Relaxed structures from a DFT study of Rh on Ga's site in Ga2O3 (R-3c)

They can include metastable forms and reference structures, such as a clean host or a free molecule. Learned potentials proposed many of the starting structures, and made any amorphous part.

A periodic cell (Ga31O48Rh), relaxed in DD-RSH-CAM with forces of up to 0.19 eV/Å left:
80
Lattice="-4.9855 -8.6352 0 -9.971 0 0 -4.9855 -2.8784 -8.9624" pbc="T T T"
Ga -14.954 -8.636 -8.677
Ga -9.971 -8.636 -8.669
Ga -12.462 -4.317 -8.669
Ga -7.475 -4.32 -8.67
O -8.962 -10.043 -7.862
O -14.183 -4.486 -7.86
O -6.761 -2.743 -7.862
O -13.985 -10.074 -7.847
O -16.683 -8.752 -7.847
O -11.705 -8.761 -7.844
O -14.193 -7.077 -7.847
O -9.212 -7.063 -7.845
O -11.479 -5.76 -7.847
O -6.497 -5.759 -7.846
O -9.214 -4.447 -7.844
O -11.704 -2.749 -7.845
Ga -12.457 -7.198 -7.018
Ga -7.477 -7.192 -7.018
Ga -9.972 -2.882 -7.018
Rh -4.982 -2.878 -6.88
Ga -17.436 -10.061 -6.453
Ga -12.481 -10.074 -6.453
Ga -14.946 -5.777 -6.453
Ga -9.968 -5.759 -6.437
O -15.71 -10.205 -5.605
O -10.748 -10.188 -5.584
O -13.221 -8.51 -5.605
O -8.231 -8.508 -5.604
O -15.933 -7.199 -5.604
O -10.948 -7.196 -5.602
O -13.216 -5.891 -5.604
O -8.233 -5.888 -5.604
O -10.726 -4.195 -5.605
O -5.743 -4.218 -5.586
O -13.416 -2.87 -5.583
O -8.459 -2.88 -5.603
Ga -14.954 -8.637 -4.773
Ga -9.959 -8.619 -4.769
Ga -12.45 -4.337 -4.768
Ga -7.496 -4.32 -4.769
Ga -12.463 -7.203 -4.193
Ga -7.47 -7.195 -4.193
Ga -9.973 -2.875 -4.193
Ga -4.983 -2.879 -4.135
O -11.479 -8.64 -3.365
O -6.495 -8.634 -3.364
O -14.195 -7.325 -3.363
O -9.21 -7.322 -3.366
O -11.705 -5.63 -3.366
O -6.718 -5.624 -3.365
O -8.991 -4.318 -3.367
O -4.002 -4.321 -3.36
O -11.707 -3.006 -3.364
O -6.721 -3.008 -3.359
O -9.215 -1.31 -3.363
O -4.225 -1.308 -3.36
Ga -9.968 -5.757 -2.536
Ga -4.981 -5.763 -2.531
Ga -7.481 -1.44 -2.531
Ga -2.487 -1.436 -2.531
Ga -14.954 -8.637 -1.943
Ga -9.973 -8.635 -1.945
Ga -12.458 -4.317 -1.945
Ga -7.476 -4.324 -1.945
O -13.217 -8.771 -1.127
O -8.239 -8.766 -1.132
O -10.732 -7.069 -1.126
O -5.738 -7.068 -1.127
O -13.438 -5.753 -1.13
O -8.455 -5.765 -1.125
O -10.72 -4.446 -1.126
O -5.738 -4.449 -1.124
O -8.23 -2.758 -1.132
O -3.249 -2.752 -1.124
O -10.953 -1.44 -1.126
O -5.963 -1.443 -1.123
Ga -12.47 -7.198 -0.299
Ga -7.471 -7.206 -0.299
Ga -9.965 -2.873 -0.299
Ga -4.983 -2.881 -0.292

A periodic cell (Ga31O48Rh, charge -1, net moment 1 μB), relaxed in DD-RSH-CAM:
80
Lattice="-4.9855 -8.6352 0 -9.971 0 0 -4.9855 -2.8784 -8.9624" pbc="T T T"
Ga -14.971 -8.622 -8.667
Ga -9.975 -8.642 -8.666
Ga -12.455 -4.319 -8.672
Ga -7.499 -4.32 -8.674
O -8.913 -10.001 -7.892
O -14.156 -4.542 -7.895
O -6.953 -2.708 -7.927
O -14.046 -10.039 -7.836
O -11.708 -8.752 -7.85
O -16.677 -8.742 -7.836
O -14.193 -7.083 -7.839
O -9.213 -7.061 -7.844
O -11.48 -5.768 -7.847
O -6.506 -5.754 -7.846
O -9.242 -4.452 -7.845
O -11.708 -2.757 -7.832
Ga -12.462 -7.202 -7.016
Ga -7.473 -7.196 -7.017
Ga -9.971 -2.87 -7.014
Rh -4.972 -2.889 -6.949
Ga -12.464 -10.091 -6.476
Ga -14.939 -5.758 -6.454
Ga -17.459 -10.089 -6.428
Ga -9.965 -5.758 -6.438
O -15.703 -10.207 -5.591
O -10.751 -10.167 -5.584
O -13.214 -8.515 -5.605
O -8.231 -8.503 -5.601
O -15.927 -7.197 -5.602
O -10.946 -7.192 -5.603
O -13.207 -5.891 -5.597
O -8.229 -5.889 -5.606
O -10.705 -4.2 -5.592
O -5.74 -4.249 -5.558
O -8.457 -2.88 -5.596
O -13.291 -2.837 -5.412
Ga -14.949 -8.638 -4.782
Ga -9.965 -8.628 -4.777
Ga -7.478 -4.319 -4.773
Ga -12.422 -4.34 -4.743
Ga -12.464 -7.203 -4.198
Ga -7.471 -7.199 -4.197
Ga -9.962 -2.872 -4.188
Ga -4.949 -2.885 -4.21
O -11.489 -8.634 -3.357
O -6.492 -8.635 -3.369
O -14.193 -7.327 -3.364
O -9.217 -7.313 -3.381
O -11.695 -5.633 -3.366
O -8.982 -4.325 -3.37
O -6.701 -3.013 -3.371
O -9.208 -1.306 -3.36
O -4.242 -1.303 -3.359
O -6.719 -5.639 -3.35
O -3.993 -4.324 -3.34
O -11.657 -3.01 -3.291
Ga -9.964 -5.759 -2.531
Ga -4.971 -5.76 -2.53
Ga -7.475 -1.456 -2.539
Ga -2.499 -1.432 -2.542
Ga -9.994 -8.639 -1.964
Ga -7.467 -4.333 -1.958
Ga -14.954 -8.637 -1.937
Ga -12.455 -4.305 -1.938
O -8.27 -8.769 -1.187
O -8.227 -2.772 -1.159
O -13.215 -8.774 -1.127
O -10.746 -7.07 -1.133
O -5.74 -7.067 -1.129
O -8.46 -5.768 -1.131
O -13.432 -5.743 -1.144
O -5.739 -4.453 -1.118
O -10.715 -4.447 -1.113
O -3.258 -2.747 -1.112
O -10.959 -1.428 -1.117
O -5.974 -1.448 -1.12
Ga -12.477 -7.19 -0.29
Ga -7.502 -7.222 -0.315
Ga -9.957 -2.863 -0.299
Ga -4.992 -2.885 -0.289

A periodic cell (Ga31O48Rh, charge +4, net moment 4 μB), relaxed in DD-RSH-CAM with forces of up to 0.13 eV/Å left:
80
Lattice="-4.9855 -8.6352 0 -9.971 0 0 -4.9855 -2.8784 -8.9624" pbc="T T T"
Ga -14.957 -8.647 -8.665
Ga -10.066 -8.587 -8.73
Ga -7.481 -4.43 -8.702
Ga -12.379 -4.295 -8.743
O -13.932 -10.089 -7.867
O -16.711 -8.796 -7.867
O -9.238 -7.085 -7.874
O -14.229 -7.04 -7.886
O -11.483 -5.737 -7.866
O -9.189 -4.472 -7.869
O -11.75 -8.786 -7.843
O -6.467 -5.794 -7.85
O -11.708 -2.717 -7.844
O -9.147 -10.112 -7.734
O -14.141 -4.3 -7.747
O -6.596 -2.888 -7.724
Ga -9.937 -2.912 -7.078
Ga -12.466 -7.158 -7.042
Ga -7.528 -7.232 -7.027
Rh -4.966 -2.888 -6.789
Ga -17.314 -10.072 -6.382
Ga -12.518 -9.966 -6.387
Ga -15.03 -5.896 -6.408
Ga -9.968 -5.766 -6.431
O -8.26 -8.566 -5.662
O -13.262 -5.88 -5.684
O -8.381 -2.897 -5.671
O -15.628 -10.21 -5.591
O -13.249 -8.452 -5.591
O -15.981 -7.269 -5.589
O -10.968 -7.191 -5.614
O -8.224 -5.914 -5.627
O -5.68 -4.261 -5.556
O -10.713 -4.178 -5.626
O -10.776 -10.222 -5.548
O -13.384 -2.843 -5.527
Ga -9.962 -8.609 -4.778
Ga -12.451 -4.416 -4.839
Ga -7.457 -4.358 -4.779
Ga -14.953 -8.626 -4.713
Ga -9.814 -2.852 -4.297
Ga -12.462 -7.214 -4.195
Ga -7.48 -7.197 -4.198
Ga -4.964 -2.871 -3.995
O -11.618 -2.837 -3.456
O -11.472 -8.626 -3.367
O -9.208 -7.323 -3.381
O -11.738 -5.592 -3.392
O -6.73 -5.627 -3.378
O -8.976 -4.295 -3.397
O -9.183 -1.293 -3.357
O -6.493 -8.619 -3.333
O -14.198 -7.317 -3.34
O -3.962 -4.33 -3.329
O -6.722 -3.01 -3.341
O -4.206 -1.287 -3.332
Ga -5.03 -5.783 -2.569
Ga -9.977 -5.735 -2.599
Ga -7.471 -1.418 -2.557
Ga -2.509 -1.324 -2.457
Ga -9.968 -8.623 -1.971
Ga -7.49 -4.271 -1.965
Ga -14.944 -8.627 -1.915
Ga -12.588 -4.44 -1.877
O -10.808 -4.452 -1.23
O -5.746 -4.448 -1.152
O -3.233 -2.767 -1.161
O -8.22 -8.757 -1.071
O -13.225 -8.732 -1.06
O -10.675 -7.05 -1.148
O -5.794 -7.098 -1.058
O -13.498 -5.849 -1.06
O -8.509 -5.68 -1.149
O -8.259 -2.712 -1.098
O -10.924 -1.446 -1.067
O -5.956 -1.431 -1.14
Ga -12.351 -7.198 -0.355
Ga -7.567 -7.097 -0.386
Ga -10.009 -2.992 -0.4
Ga -4.988 -2.882 -0.296

A periodic cell (Ga31O48Rh, charge +4, net moment 4 μB), relaxed in HSE06 with forces of up to 0.14 eV/Å left:
80
Lattice="-4.9855 -8.6352 0 -9.971 0 0 -4.9855 -2.8784 -8.9624" pbc="T T T"
Ga -14.954 -8.648 -8.662
Ga -10.047 -8.608 -8.711
Ga -7.471 -4.401 -8.687
Ga -12.404 -4.301 -8.722
O -13.942 -10.095 -7.862
O -16.711 -8.787 -7.871
O -9.235 -7.088 -7.867
O -14.22 -7.039 -7.893
O -11.486 -5.741 -7.86
O -9.187 -4.469 -7.862
O -11.742 -8.795 -7.835
O -6.462 -5.783 -7.845
O -14.179 -4.299 -7.751
O -11.719 -2.72 -7.831
O -9.129 -10.151 -7.746
O -6.583 -2.847 -7.742
Ga -9.947 -2.916 -7.073
Ga -12.464 -7.168 -7.043
Ga -7.522 -7.222 -7.03
Rh -4.976 -2.891 -6.852
Ga -17.338 -10.058 -6.395
Ga -12.525 -9.987 -6.399
Ga -15.008 -5.888 -6.42
Ga -9.968 -5.768 -6.425
O -13.256 -5.89 -5.67
O -8.396 -2.894 -5.659
O -15.656 -10.212 -5.576
O -10.758 -10.239 -5.574
O -8.252 -8.552 -5.648
O -13.249 -8.466 -5.591
O -15.969 -7.258 -5.592
O -10.965 -7.198 -5.611
O -8.222 -5.905 -5.626
O -10.718 -4.181 -5.619
O -5.677 -4.233 -5.582
O -13.418 -2.849 -5.56
Ga -9.952 -8.604 -4.781
Ga -12.451 -4.413 -4.842
Ga -7.469 -4.347 -4.784
Ga -14.953 -8.624 -4.71
Ga -9.831 -2.86 -4.267
Ga -12.458 -7.217 -4.187
Ga -7.476 -7.192 -4.191
Ga -4.962 -2.871 -3.986
O -11.642 -2.844 -3.479
O -11.466 -8.638 -3.372
O -9.204 -7.32 -3.375
O -11.736 -5.59 -3.388
O -6.722 -5.616 -3.387
O -8.975 -4.299 -3.387
O -9.188 -1.297 -3.351
O -6.494 -8.617 -3.333
O -14.191 -7.314 -3.337
O -3.963 -4.329 -3.337
O -6.719 -3.007 -3.35
O -4.203 -1.288 -3.341
Ga -5.024 -5.781 -2.567
Ga -9.975 -5.736 -2.595
Ga -7.471 -1.421 -2.554
Ga -2.501 -1.34 -2.467
Ga -9.966 -8.623 -1.958
Ga -7.484 -4.275 -1.954
Ga -14.941 -8.627 -1.909
Ga -12.581 -4.429 -1.869
O -10.801 -4.438 -1.234
O -3.232 -2.765 -1.159
O -8.221 -8.76 -1.07
O -13.221 -8.742 -1.069
O -5.787 -7.091 -1.074
O -10.686 -7.049 -1.143
O -13.492 -5.844 -1.059
O -8.501 -5.689 -1.144
O -5.741 -4.452 -1.147
O -8.257 -2.716 -1.096
O -10.928 -1.441 -1.075
O -5.958 -1.431 -1.133
Ga -7.552 -7.114 -0.384
Ga -10.004 -2.967 -0.398
Ga -12.372 -7.206 -0.349
Ga -4.989 -2.881 -0.295
